DFT results

According to DFT-r2SCAN, CrMnO6Ti (P312) (under +2.4% shear between [0001] and [1-100]) (remark: not the ground state) has a maximum atom-resolved spin moment of 2.784 μ_B.
At the sX-LDA level, CaCe2O4 (Fd-3m) shows a maximum atom-resolved spin moment of 0.971 μ_B.
At the DFT-r2SCAN level, MgO5V2 (Cmcm) (P = 6 GPa) shows a maximum atom-resolved spin moment of 1.016 μ_B.
At the DFT-HSE06 level, Ba2MnO3 (P-3m1) (at 4 GPa) shows a maximum atom-resolved spin moment of 4.583 μ_B.
At the MS0 level, SSeV (Cm) (FM spin arrangement) shows a maximum atom-resolved spin moment of 1.115 μ_B.
According to TASK, C10H24N2NiO6 (C2) (at 4 GPa) has a maximum atom-resolved spin moment of 1.677 μ_B.
According to rVV10, BaCaRuInO6 (F-43m) (on the lattice of BaCaRuAlO6) has a maximum atom-resolved spin moment of 1.934 μ_B.
According to DFT-PBEsol, AgTi (Pm-3m) (at the lattice parameters of TiRu) has a maximum atom-resolved spin moment of 0.524 μ_B.
At the DFT (LDA) level, HgMn3Se3Te (P3m1) (FM spin arrangement) shows a maximum atom-resolved spin moment of 4.836 μ_B.
When unstrained Mn3WO6 (Ni3TeO6-type, R3) is measured, the ordered moment is 4.4 μB (for Mn, 5 K, neutron powder diffraction). According to Hartree-Fock, Mn3WO6 (R-3) (-0.5% uniaxial strain along [11-20]) (remark: not the ground state) has a maximum atom-resolved spin moment of 4.729 μ_B.
At the DD-r2SCANH level, B2NiO6Si (R-3) shows a maximum atom-resolved spin moment of 1.793 μ_B.
At the DFT-PBEsol level, O2Pu2S (P-3m1) (+0.8% strain applied along the [0001] axis) shows a maximum atom-resolved spin moment of 4.201 μ_B, a strain-induced change in total energy of 0.480 meV per atom and a stress along the uniaxial loading direction (positive for tension) of 1.159 GPa.
At the DFT-r2SCAN level, BaCrF6 (R-3m) (opposite spins on successive (10-10) layers) shows a maximum atom-resolved spin moment of 2.003 μ_B and an energy referenced to the state obtained from a ferromagnetic (FM) initial guess of 25.19 meV per Cr atom.
At the DFT (LDA) level, BaFeSeO6 (P312) (on the lattice of BaFeTeO6) shows a maximum atom-resolved spin moment of 1.718 μ_B.
At the DFT-HSE06 level, AcMnTeO6 (P-31c) shows a maximum atom-resolved spin moment of 3.764 μ_B.
In the lab, unstrained Ca3NiMnO6 (R-3c) shows an ordered moment of 2.2 μB (for Mn, neutron powder diffraction). At the TASK level, Ca3NiMnO6 (R-3c) (-3.6% biaxial strain in the (11-20) plane) (remark: not the ground state) shows a maximum atom-resolved spin moment of 2.925 μ_B.
At the HSE06+D3(BJ) level, S6TiVZr (Cm) shows a maximum atom-resolved spin moment of 1.036 μ_B.
According to DFT-HSE06, Cr7LaO12 (Im-3) has a maximum atom-resolved spin moment of 2.952 μ_B.
At the MGGAC level, Sc2CoSn (P4/mmm) (remark: doubtful) shows a maximum atom-resolved spin moment of 1.466 μ_B.
According to PBE+U, LiMn3O8Zn2 (C2/c) has a maximum atom-resolved spin moment of 3.860 μ_B.
According to DFT-r2SCAN, CaF5Fe (Immm) has a maximum atom-resolved spin moment of 4.253 μ_B.
At the DFT-HSE06 level, GdYO4 (C2/m) (C2/m order with 64% unlike pairs) shows a maximum atom-resolved spin moment of 6.842 μ_B.
At the r2SCAN+rVV10 level, CrNiF6 (R-3) (-3% biaxial strain in the (0001) plane, other dimensions held) shows a maximum atom-resolved spin moment of 1.820 μ_B, a strain-induced change in total energy of 7.172 meV per atom and a mean biaxial stress (tension positive) of -3.931 GPa.
According to PBEsol+SOC, Ba2CoUO6 (Fm-3m) has a maximum atom-resolved spin moment of 2.458 μ_B and a max. abs. orbital moment on a single atom of 0.262 μ_B.
According to DFT-r2SCAN, SrCuBr4 (I4/mcm) has a maximum atom-resolved spin moment of 0.481 μ_B.
At the DFT-HSE06 level, Al2Mg2MnS6 (C2/m) shows a maximum atom-resolved spin moment of 4.477 μ_B.
According to PBEsol+SOC, Sc3CoIn2 (P4/mmm) (at 10 GPa) (remark: doubtful) has a maximum atom-resolved spin moment of 0.505 μ_B.
At the DFT-HSE06 level, Br4LiV (P2/m) (120° spiral spin structure) shows a maximum atom-resolved spin moment of 1.944 μ_B.
According to DFT-HSE06, Na2Li2RhO4 (C2/m) has a maximum atom-resolved spin moment of 0.630 μ_B.
At the DFT-r2SCAN level, CdF6Mo (R-3) shows a maximum atom-resolved spin moment of 1.694 μ_B.
According to revPBE0, Eu2H3Br (P-3m1) has a maximum atom-resolved spin moment of 6.706 μ_B.
At the TASK level, CsRb3Gd4Te8 (R-3m) shows a maximum atom-resolved spin moment of 6.786 μ_B.